DFT-r2SCAN predicts that SiO2: α-quartz with 1 F and 2 H added, in charge state −1, structure 5166e2 has an energy from the start of -2.04 eV.
DFT-PBE gives LiPt (space group P-6m2) a volume of 13.9 Å³/atom. Experimentally, it has a volume of 13.62 Å³/atom (diffraction).
r2SCAN+rVV10 gives CsSiHSe (space group P21/m) a calculated band gap of 0.94 eV.
VASP (PBE, rigid bands) gives CN|Si1Ge2Si1|NC at −2% strain with 10.5×10¹² electrons per cm² a Stark shift of the gap of -39 meV, a gate voltage of -2.12 V and a capacitance-equivalent thickness of 1.82 nm.
DFT-r2SCAN predicts that neutral V(N) in LaNi2Th2N5 (space group Immm) has a change of the net moment by a vacancy of 2.32 μB.
DFT-r2SCAN gives CaAl2ThO6 (space group R32) an electronic permittivity by r2SCAN of 4.10.
DFT-r2SCAN gives Th2TlCN (space group I-4m2) a density of 9.99 g/cm³, an energy above competing phases of 124 meV/atom, a cohesive energy of 6.08 eV/atom and a states at Fermi level of 0.22 per eV per atom.
r2SCAN+rVV10 predicts that alpha-ThSi2 has a formation energy of -0.63 eV/atom. When it is measured, the formation enthalpy is -42 kcal/mol, or -0.607 eV/atom (Cc (tetragonal, α), 298 K).
DFT-r2SCAN predicts that LaSm3Bi8O18 (space group P2) has a formation energy of -2.09 eV/atom.
VASP (PBEsol, Makov-Payne) gives fluorine (coordination number 3) next to Ge and Y in the ZrO2 host with μ(O) at −3.7 eV relative to its reference (remark: Fermi level 2 eV below the conduction edge) a formation energy of 1.38 eV.
HSE06, with the vacuum from r2SCAN+rVV10 gives the chalcopyrite-type BeSiP2(110) surface an ionisation energy by HSE06 of 6.02 eV and an electron affinity by HSE06 of 4.17 eV.
DFT-r2SCAN gives SrAgSF (space group P4/nmm) a formation energy of -2.27 eV/atom.
DFT-HSE06 predicts that RbLuSe2 (space group R-3m) has a calculated least direct gap of 3.60 eV.
HSE06+D3 predicts that CuAlS2 (space group Pmc21) has a volume of 17.9 Å³/atom. Experiment gives CuAlS2 (I-42d) a volume of 18.57 Å³/atom (diffraction).
DFT-r2SCAN gives Nb3Ru (space group P4/mmm) a formation energy of -0.25 eV/atom.
DFT-r2SCAN gives LiZn2GaO4 (space group Pc) a formation energy of -1.93 eV/atom.